First-principles data

monoclinic Cu2ZnSiTe2Se2 [C2] by r2SCAN meta-GGA -> r2SCAN gap without the coupling 0.72 eV
KHgTlTe [F-43m] by r2SCAN meta-GGA -> r2SCAN gap without the coupling 1.48 eV
monoclinic Y5As2O10Cl [C2/m] by r2SCAN meta-GGA -> r2SCAN gap without the coupling 3.62 eV
RbScPb [P4/nmm] by r2SCAN meta-GGA -> r2SCAN gap without the coupling 0.78 eV
monoclinic Zr2RhIrBi2 [Pm] by r2SCAN meta-GGA -> r2SCAN gap without the coupling 0.97 eV
monoclinic CsKSnSe2S [C2/m] by r2SCAN meta-GGA -> r2SCAN gap without the coupling 2.31 eV
orthorhombic Cs2AuTaS4 [Fddd] by r2SCAN meta-GGA -> r2SCAN gap without the coupling 2.59 eV
matlockite (PbClF) by r2SCAN meta-GGA -> r2SCAN gap without the coupling 3.90 eV; vs lab value: band gap = 5.2 eV (single crystal, reflection spectroscopy)
rhombohedral BaP2TeO8 [R32] by r2SCAN meta-GGA -> r2SCAN gap without the coupling 3.55 eV
K6SBr2Cl2 [C2/m] by r2SCAN meta-GGA -> r2SCAN gap without the coupling 2.30 eV
tetragonal NH4TlCl4 [I4_1/a] by r2SCAN meta-GGA -> r2SCAN gap without the coupling 2.81 eV
orthorhombic CaGa4Se7 [Pmn2_1] by r2SCAN meta-GGA -> r2SCAN gap without the coupling 2.40 eV
cubic Cs4HF3 [Pm-3m] by r2SCAN meta-GGA -> r2SCAN gap without the coupling 3.06 eV
tetragonal SrSe3 [P-42_1m] by r2SCAN meta-GGA -> r2SCAN gap without the coupling 1.39 eV
cubic Ra6ThO8 [Fm-3m] by r2SCAN meta-GGA -> r2SCAN gap without the coupling 2.71 eV
monoclinic MgSiF6·6H2O [P2_1/c] by r2SCAN meta-GGA -> r2SCAN gap without the coupling 6.63 eV
triclinic C9H14CdKN3O10 [P-1] by r2SCAN meta-GGA -> r2SCAN gap without the coupling 5.05 eV
Rb6O2BrCl [Cmmm] by r2SCAN meta-GGA -> r2SCAN gap without the coupling 1.05 eV
triclinic AgPH2Se4 [P1] by r2SCAN meta-GGA -> r2SCAN gap without the coupling 1.83 eV
Ag7TaS6 [Cm] by r2SCAN meta-GGA -> r2SCAN gap without the coupling 1.05 eV
monoclinic C12H11ClN2O [P2_1] by r2SCAN meta-GGA -> r2SCAN gap without the coupling 3.33 eV
monoclinic NaPbBiO3 [P2_1/m] by r2SCAN meta-GGA -> r2SCAN gap without the coupling 2.53 eV
triclinic SrMo2O5(SeO3)2 [P-1] by r2SCAN meta-GGA -> r2SCAN gap without the coupling 2.76 eV
orthorhombic Rb2Ga2P2S9 [Pmn2_1] by r2SCAN meta-GGA -> r2SCAN gap without the coupling 2.93 eV